Calculated properties

Neutral aluminum on the lanthanum site in intermetallic La2CoAl8 (space group P4/mmm) (33 atoms/cell) was studied in PBEsol, where its electronic density of states near the Fermi level (within about 0.4 eV) equals 0.402 states/eV per atom. Pb10Mg2Te5Se6S (space group I4mm) was studied in HSE06, where its heat of formation equals -0.6 eV/atom. A neutral Ge vacancy (site 5 of 5) in SnGe9 (space group I-4m2) (30-atom cell) was studied in r2SCAN, where its electronic density of states near the Fermi level (within about 0.4 eV) equals 0.185 states/eV per atom. Cadmium at the silver position (next to 6 Ag and 6 Co) in intermetallic Co5Ag2Cu (space group P3m1) (25% Cd doping) was studied in PBEsol+DMFT, where its long-time d-shell moment in the paramagnet (maximum over sites) equals 1.397 Bohr magnetons and its largest instantaneous d-shell magnetic moment equals 1.791 Bohr magnetons. Within PET-OMat-S (machine-learned potential), an intermetallic AuSnBi(11-20) slab (space group P3m1) (6.3 Å thick) is found to have a surface energy of 0.4 J m⁻². Al3GaSb2As2 (space group Amm2) was studied in r2SCAN, where its heat of formation equals -0.3 eV/atom. A neutral lithium interstitial in CoBiAsO5 (space group P-1) (32 atoms/cell) was studied in HSE06, where its calculated electronic gap between occupied and empty levels equals 0.735 eV, its total magnetic moment per cell equals 11 Bohr magnetons and its largest atomic spin magnetic moment equals 2.685 Bohr magnetons. A (110) slab of francium selenide Fr2Se3 (space group Cmc2_1) (6.5 Å thick) was studied in PBEsol, where its electron affinity equals 2.5 eV. Ge substituting for Sn in a sheet of SnPtO4 (16.7% Ge) was studied in r2SCAN, where its electron affinity equals 5.3 eV. In experiments on CaAu2Ge2 (I4/mmm), the volume is 20.08 Å³/atom (diffraction). Within PET-OMat-S (machine-learned potential), the calcium gold germanide CaAu2Ge2 (space group Fmmm) is found to have an atomic volume of 21 Å³/atom. Within HSEsol, a neutral indium vacancy in magnesium copper indium selenide Mg2CuInSe4 (space group Cm) (32 atoms/cell) (remark: doubtful: a hybrid seldom loses a moment, so this one has probably kept a false state from its start) is found to have a calculated width of the largest electronic gap close to E_F of 0.909 eV, a calculated electronic gap between occupied and empty levels of 0.000 eV, a total magnetic moment per cell of 0.001 Bohr magnetons and a largest atomic spin magnetic moment of 0.108 Bohr magnetons. Mg3SnSSe3 (space group Cm) was studied in MN15, where its median energy of optical excitations equals 6.740 eV. Within r2SCAN, a slab model of the (101) surface of intermetallic Ta5W4Zn (around 13 Å thick, {510} surface in the parent cubic setting) is found to have an electronic density of states near the Fermi level (within about 0.2 eV) of 0.620 states/eV per atom. an intermetallic LaRu2NiGa4(10-10) slab (space group R-3m) (4.8 Å thick) was studied in r2SCAN+rVV10, where its electronic density of states near the Fermi level (within about 0.2 eV) equals 0.729 states/eV per atom. Within r2SCAN+D3(BJ), a neutral P vacancy (site 1 of 4) in P (space group Amm2) (24-atom cell) (remark: doubtful: the moment doesn't fit the electron count, so bands are partly filled on this k-mesh) is found to have a total magnetic moment per cell of 0.552 Bohr magnetons and a largest atomic spin magnetic moment of 0.054 Bohr magnetons. SnHgS2 (space group P-3m1) was studied in HSE06, where its calculated VBM–CBM gap equals 0.5 eV. Within HSE12s, Ta2MoCN2 (space group Pm) is found to have a calculated VBM–CBM gap of 0.0 eV. Yttrium at the zirconium position in alpha-ZrCr2 (site fraction 1/8) was studied in r2SCAN+rVV10 (remark: doubtful: the average over energy may be far from the value at the Fermi level itself, and can even change the other way), where its electronic density of states near the Fermi level (within about 0.4 eV) equals 0.890 states/eV per atom. Within HISS, NaAg11Sb4O16 (space group P2) is found to have a reciprocal of the direction-averaged inverse hole effective mass of 1.988 m_e. A (010) slab of tantalum molybdenum carbide Ta2Mo2C3 (space group C2/m) (6.2 Å thick) was studied in r2SCAN+D3(BJ), where its electronic density of states near the Fermi level (within about 0.2 eV) equals 0.591 states/eV per atom. Within HSE06, V substituting for Hf (6-fold site) in Hf3Co4Ge2Si2 (space group C2/m) (1 in 9) is found to have an electronic density of states near the Fermi level (within about 0.4 eV) of 0.359 states/eV per atom. Within PET-OMat-S (machine-learned potential), CuZnCdInS4 (space group I-4) is found to have a heat of formation of -0.6 eV/atom. Neutral gallium on the zirconium site in zirconium gallium selenide ZrGaSe (space group P4/nmm) (24 atoms/cell) was studied in HSE06, where its electronic density of states near the Fermi level (within about 0.4 eV) equals 0.343 states/eV per atom. an intermetallic Hf2CuZn6(10-10) slab (space group P-3m1) (9.2 Å thick) was studied in HSE06, where its electronic density of states near the Fermi level (within about 0.2 eV) equals 0.448 states/eV per atom. A neutral Ta-on-W antisite in Ta3W2N5 (space group P-6m2) (40-atom cell, from the pure elements) was studied in BEEF-vdW (remark: doubtful: it includes the strain energy of another functional's geometry), where its E_f equals -2.5 eV. Within PBEsol, a Sr2Ti2As2OF2(100) slab (space group I4/mmm) (6.0 Å thick) is found to have an electron work function of 3.2 eV. A (010) slab of strontium lanthanum oxide SrLaO4 (space group Cm) (4.1 Å thick) was studied in PBEsol, where its electron work function equals 4.4 eV. Within PBEsol, a slab model of the (100) surface of intermetallic LaAu2ZnAl (~8 Å thick, outermost Al replaced by Ge) is found to have a calculated VBM–CBM gap of 0.0 eV. When Ir (fcc, Fm-3m) is measured, the work function is 5.27 eV (298 K). a fcc Ir(311) slab (6.9 Å thick) was studied in PBEsol, where its electron work function equals 5.3 eV. The (110) surface of NiAuSn3 (space group P21/c) (9.2 Å film) was studied in r2SCAN+rVV10, where its surface energy equals 0.7 J m⁻². A (010) film of TaPt2Si3 (about 9 Å thick (on the ordered crystal's own axes), with Ti for the outermost Ta) was studied in PBEsol+DMFT, where its calculated VBM–CBM gap equals 0.0 eV. Within PBE0, Te substituting for Br in RbBrCl2 (space group R-3m) (1 in 12) is found to have a calculated electronic gap between occupied and empty levels of 1.922 eV, a total magnetic moment per cell of 1 Bohr magnetons and a largest atomic spin magnetic moment of 0.586 Bohr magnetons.